Simulation summary

## orthorhombic Al<sub>2</sub>B<sub>3</sub>As<sub>3</sub>Sb<sub>2</sub> (Imm2, orthorhombic)
r2SCAN results
lowest ω<sub>opt</sub>(Γ) (< 0 if imaginary): 60.66 1/cm

## trigonal ordered ZnS<sub>0.25</sub>Te<sub>0.75</sub> (P3m1, trigonal)
Stillinger-Weber (force field) results
lowest ω<sub>opt</sub>(Γ) (< 0 if imaginary): 45.07 1/cm

## CdHgSTe (Pmm2)
PET-OMAD-S (machine-learned potential) results
lowest ω<sub>opt</sub>(Γ) (< 0 if imaginary): 20.02 1/cm

## hcp Ag (P6<sub>3</sub>/mmc, hexagonal)
r2SCAN results
lowest ω<sub>opt</sub>(Γ) (< 0 if imaginary): 64.00 1/cm

## TiPt2S2Se4 (P3m1), at 4 GPa
rVV10 results
lowest ω<sub>opt</sub>(Γ) (< 0 if imaginary): 36.51 1/cm

## tetragonal rutile VO<sub>2</sub>, +1.5% biaxial strain in the (110) plane, other dimensions held
r2SCAN results
lowest ω<sub>opt</sub>(Γ) (< 0 if imaginary): -321.5 1/cm

## hexagonal InZnZr (P6<sub>3</sub>/mmc, hexagonal)
PBEsol results
lowest ω<sub>opt</sub>(Γ) (< 0 if imaginary): 57.09 1/cm

## orthorhombic HfSc<sub>3</sub>N<sub>4</sub> (Cmmm, orthorhombic)
PBEsol results
lowest ω<sub>opt</sub>(Γ) (< 0 if imaginary): 165.6 1/cm
dimensionless electron–phonon coupling λ<sub>el</sub>-ph: 0.262
300 K electron mean free path: 17.55 nm

## orthorhombic ordered CdSe<sub>0.6</sub>Te<sub>0.4</sub> (Imm2, orthorhombic), +0.8% biaxial strain in the (010) plane
bond-order (force field) results
lowest ω<sub>opt</sub>(Γ) (< 0 if imaginary): 44.39 1/cm

## rhombohedral Cd<sub>7</sub>S<sub>2</sub>Se<sub>2</sub>Te<sub>3</sub> (R3m, rhombohedral)
PBEsol results
lowest ω<sub>opt</sub>(Γ) (< 0 if imaginary): 16.78 1/cm

## rhombohedral MgPb<sub>3</sub>Se<sub>2</sub>Te<sub>2</sub> (R3m, rhombohedral), +1% biaxial strain in the (10-10) plane
PBEsol results
lowest ω<sub>opt</sub>(Γ) (< 0 if imaginary): 37.43 1/cm

## monoclinic Tl<sub>3</sub>Ca<sub>3</sub>SeS<sub>2</sub>Cl<sub>3</sub> (Cm, monoclinic), +2% uniaxial strain along [100]
r2SCAN+rVV10 results
lowest ω<sub>opt</sub>(Γ) (< 0 if imaginary): 41.70 1/cm

## orthorhombic V<sub>2</sub>ZrC<sub>2</sub> (Immm, orthorhombic)
SevenNet-l3i5 (machine-learned potential) results
lowest ω<sub>opt</sub>(Γ) (< 0 if imaginary): 132.8 1/cm

## orthorhombic AtCl<sub>3</sub> (Cmc2<sub>1</sub>, orthorhombic)
PET-MAD-S 1.6+D3(BJ) (machine-learned potential) results
remark: doubtful: it relaxed to a cell whose proportions differ from the given one's by over 8%
lowest ω<sub>opt</sub>(Γ) (< 0 if imaginary): 36.51 1/cm

## Mg3ZnSi2O8 (Cm)
PBEsol results
lowest ω<sub>opt</sub>(Γ) (< 0 if imaginary): 71.58 1/cm

## rhombohedral Ni<sub>2</sub>PdGe<sub>4</sub> (R-3m, rhombohedral), +4.5% biaxial strain in the (0001) plane, other dimensions held
PBEsol results
lowest ω<sub>opt</sub>(Γ) (< 0 if imaginary): 53.91 1/cm

## orthorhombic ordered Sn<sub>0.2</sub>Ge<sub>0.8</sub> (Imma, orthorhombic), +2.4% biaxial strain in the (100) plane, other dimensions held
r2SCAN results
lowest ω<sub>opt</sub>(Γ) (< 0 if imaginary): 51.01 1/cm

## tetragonal La<sub>2</sub>Mg<sub>3</sub>Ba (P4/mmm, tetragonal), -4.5% uniaxial strain along [110]
PBEsol results
lowest ω<sub>opt</sub>(Γ) (< 0 if imaginary): 58.07 1/cm

## Rb2Zn2OSe2 (C2/m), -1% uniaxial strain along [100]
r2SCAN results
lowest ω<sub>opt</sub>(Γ) (< 0 if imaginary): 69.33 1/cm
relative permittivity ε<sub>r</sub> (electronic contribution, averaged over directions): 4.360
isotropically averaged refractive index n(λ → ∞): 2.088

## AgFeSe2 (I-42d), on the lattice of AgFeS2
r2SCAN results
lowest ω<sub>opt</sub>(Γ) (< 0 if imaginary): -42.59 1/cm

## trigonal Mg<sub>2</sub>CaP<sub>2</sub> (P-3m1, trigonal), -2.4% uniaxial strain along [0001]
PBEsol results
lowest ω<sub>opt</sub>(Γ) (< 0 if imaginary): 167.9 1/cm
isotropic average of the lattice thermal conductivity tensor at 300 K: 8.582 W/(m·K)
lattice thermal conductivity perpendicular to the c axis at 300 K: 8.549 W/(m·K)
lattice thermal conductivity in the c direction at 300 K: 8.647 W/(m·K)
Tr(κ<sub>L</sub>)/3 at 300 K with zero isotopic mass variance: 8.800 W/(m·K)

## cubic Al<sub>3</sub>Ti, +1% uniaxial strain along [110]
vdW-DF3-opt1 results
lowest ω<sub>opt</sub>(Γ) (< 0 if imaginary): 250.7 1/cm

## trigonal Si<sub>5</sub>C (P3m1, trigonal)
r2SCAN results
lowest ω<sub>opt</sub>(Γ) (< 0 if imaginary): 109.2 1/cm

## trigonal AlGa<sub>3</sub>P<sub>2</sub>Sb<sub>2</sub> (P3m1, trigonal), +2% uniaxial strain along [11-20]
PET-OMat-S (machine-learned potential) results
lowest ω<sub>opt</sub>(Γ) (< 0 if imaginary): 39.10 1/cm

## Au2SbCuIn2 (P-4m2)
SevenNet-l3i5 (machine-learned potential) results
lowest ω<sub>opt</sub>(Γ) (< 0 if imaginary): 15.34 1/cm

## Cd4MgSTe4 (R3m)
r2SCAN results
lowest ω<sub>opt</sub>(Γ) (< 0 if imaginary): 21.53 1/cm

## PbTiO3 (R3m), on the lattice of PbHfO3
r2SCAN results
lowest ω<sub>opt</sub>(Γ) (< 0 if imaginary): 67.66 1/cm
relative permittivity ε<sub>r</sub> (electronic contribution, averaged over directions): 5.797
isotropically averaged refractive index n(λ → ∞): 2.408
n<sub>e</sub> − n<sub>o</sub>: -0.312
observed: unstrained PbTiO3 (P4mm): electronic permittivity 7 (300 K), refractive index 2.668 (ceramic, at 633 nm, 300 K, ellipsometry)

## tetragonal Ga<sub>3</sub>Co<sub>4</sub>Fe (P4/mmm, tetragonal)
MACE-MPA-0 (machine-learned potential) results
lowest ω<sub>opt</sub>(Γ) (< 0 if imaginary): 98.60 1/cm

## rhombohedral AlSrB<sub>2</sub>O<sub>6</sub> (R-3, rhombohedral)
MACE-MPA-0 (machine-learned potential) results
lowest ω<sub>opt</sub>(Γ) (< 0 if imaginary): 100.1 1/cm

## trigonal Ga<sub>2</sub>In<sub>2</sub>NSb<sub>3</sub> (P3m1, trigonal)
PBEsol results
lowest ω<sub>opt</sub>(Γ) (< 0 if imaginary): 24.52 1/cm

## LiCa2NTe (P4/mmm)
PET-OMAD-S (machine-learned potential) results
lowest ω<sub>opt</sub>(Γ) (< 0 if imaginary): 106.7 1/cm
isotropic average of the lattice thermal conductivity tensor at 300 K: 4.793 W/(m·K)
lattice thermal conductivity perpendicular to the c axis at 300 K: 5.100 W/(m·K)
lattice thermal conductivity in the c direction at 300 K: 4.179 W/(m·K)
Tr(κ<sub>L</sub>)/3 at 300 K with zero isotopic mass variance: 4.910 W/(m·K)

## rhombohedral InAg<sub>2</sub>NaCl<sub>6</sub> (R3, rhombohedral)
r2SCAN results
lowest ω<sub>opt</sub>(Γ) (< 0 if imaginary): 39.21 1/cm